Computed values

We ran MS2 on MgCu2Ge (Fm-3m) and found that its volume per atom is 13.9 Å³ per atom.
When anatase-type stannic oxide is calculated with rev-vdW-DF2, the volume per atom is 14.4 Å³ per atom. Experiment gives SnO2 (P42/mnm) a volume of 11.92 Å³/atom (diffraction).